DFT results

beta1-AlCu3, P = 15 GPa | PBE | density of states within about 0.2 eV of the Fermi level: 0.260 states/eV per atom | mean Fermi velocity: 11.88 10⁵ m/s
ordered Mg0.5Zn0.5O (R3m), ε_[11-20] = +0.75%, uniaxial | PBEsol | computed band gap: 1.61 eV [lab value: Mg0.5Zn0.5O (alloy): band gap = 4.5 eV (film)]
CdTi2 (I4/mmm), under biaxial strain of +0.8% in the (001) plane | PBEsol | volume: 17.7 Å³ per atom [lab value: unstrained CdTi2 (I4/mmm): volume = 18.36 Å³/atom (diffraction)]
rock salt strontium sulphide (Fm-3m), P = 3 GPa | PBEsol | volume: 25.4 Å³ per atom [lab value: SrS (Fm-3m) at ambient pressure: volume = 27.14 Å³/atom (diffraction)]
SrAl2 (Fd-3m), on the lattice of LaAl2 | PBEsol | lowest optical phonon at the zone centre (negative if imaginary): 138.4 cm⁻¹
delta-AuSn (P63/mmc), at 4 GPa | PBE+D3(BJ) | volume: 22.2 Å³ per atom [lab value: AuSn (P63/mmc) at ambient pressure: volume = 22.35 Å³/atom (diffraction)]
ordered MoSb0.5P0.5 (P-6m2) | PBE | density of states within about 0.2 eV of the Fermi level: 0.635 states/eV per atom | mean Fermi velocity: 4.537 10⁵ m/s
wurtzite magnesium telluride | PBEsol | volume: 33.4 Å³ per atom [lab value: volume = 32.42 Å³/atom (diffraction)]
B2 RuGa | PBEsol | density of states within about 0.2 eV of the Fermi level: 0.890 states/eV per atom | mean Fermi velocity: 4.819 10⁵ m/s | shear modulus (Hill average): 103.0 GPa | Young's modulus (Hill average): 268.7 GPa | elastic constant C11: 330.9 GPa | elastic constant C12: 176.8 GPa
Zr3Si (Pm-3m) | r2SCAN | formation energy: -0.38 eV per atom [lab value: Zr3Si (P42/n): formation enthalpy = -52 kcal/mol (single crystal, 298.15 K)]
GaAl2N3 (I4/mmm) | PBEsol | bulk modulus: 253 GPa
rutile SnO2 (P42/mnm), +2.25% biaxial strain in the (001) plane | PET-MAD-S 1.6 (machine-learned potential) | energy relative to the unstrained cell: 11.42 meV/atom | mean in-plane stress, positive in tension: 6.455 GPa
γ-TiAl (P4/mmm), +3% biaxial strain in the (001) plane | r2SCAN | resistivity at 300 K: 19.6 μΩ cm [lab value: unstrained TiAl (phase not stated): resistivity = 48.5 μΩ cm (fused sample)]
NaN3 (sodium azide) (R-3m) | GW (G₀W₀@PBE) | computed band gap: 7.52 eV
Al2Ni (P-3m1) | PBEsol | lowest optical phonon at the zone centre (negative if imaginary): 170.4 cm⁻¹
NbTaCN (P3m1) | r2SCAN | volume: 11.3 Å³ per atom
SiC (silicon carbide) (P-6m2) | PBE | computed smallest direct gap: 2.735 eV [lab value: SiC (cubic, F-43m): smallest direct gap = 6.0 eV (300 K)]
θ-TaN (P-6m2), +3% uniaxial strain along [0001] | LDA | density of states within about 0.2 eV of the Fermi level: 0.034 states/eV per atom | energy relative to the unstrained cell: 22.96 meV/atom | uniaxial stress, positive in tension: 23.21 GPa
alpha-Zr2N2S, (0001)-plane biaxial strain: +2%, cell clamped out of plane | WC | computed smallest direct gap: 1.483 eV
B2 RuAl (Pm-3m), at 5 GPa | WC | volume: 13.1 Å³ per atom [lab value: RuAl (Pm-3m) at ambient pressure: volume = 13.39 Å³/atom (diffraction)]
L10 PdCu | r2SCAN (remark: doubtful: it includes the strain energy of another functional's geometry) | energy of mixing from Pd and Cu in the Fm-3m structure: -135.9 meV/atom
ordered Mg0.5Cd0.5S (P3m1) | PBE | computed band gap: 1.76 eV
KF (potassium fluoride) (Fm-3m), P = 10 GPa | GW (G₀W₀@PBE) | computed smallest direct gap: 10.94 eV [lab value: KF (rocksalt, Fm-3m) at ambient pressure: band gap = 10.7 eV]
InAsAlP3 (P3m1) | PET-OMat-S (machine-learned potential) | formation energy: -0.13 eV per atom
2H-zinc(II) sulfide, P = 4 GPa | GW (G₀W₀@PBEsol) | computed smallest direct gap: 3.639 eV [lab value: ZnS (2H, P63mc) at ambient pressure: band gap = 3.91 eV (2 K, gap at Gamma)]
chalcopyrite CdGeP2 (I-42d) | PBE | computed band gap: 0.90 eV [lab value: band gap = 1.8 eV (chalcopyrite, 298 K)]
wurtzite CdTe (P63mc) | LDA | mean electron effective mass: 0.05 electron masses [lab value: CdTe (F-43m): electron mass = 0.1 m_e (298 K)]
Nb2TaC3 (P-3m1) | PBE | computed band gap: 0.00 eV
AlCuCoTi (P4mm) | PBE | density of states within about 0.2 eV of the Fermi level: 0.729 states/eV per atom | mean Fermi velocity: 2.803 10⁵ m/s
TiWHfC (P-6m2) | PBEsol | volume: 14.8 Å³ per atom
TaAlC2 (R-3m) | PET-MAD-S 1.6 (machine-learned potential) | elastic constant C44: 137.4 GPa | Poisson's ratio (Hill average): 0.224 | longitudinal speed of sound in a polycrystal: 7.214 km/s | transverse speed of sound in a polycrystal: 4.304 km/s | elastic Debye temperature: 649.1 K
AlWHfC (P-6m2) | PET-OMAD-S (machine-learned potential) | bulk modulus: 170 GPa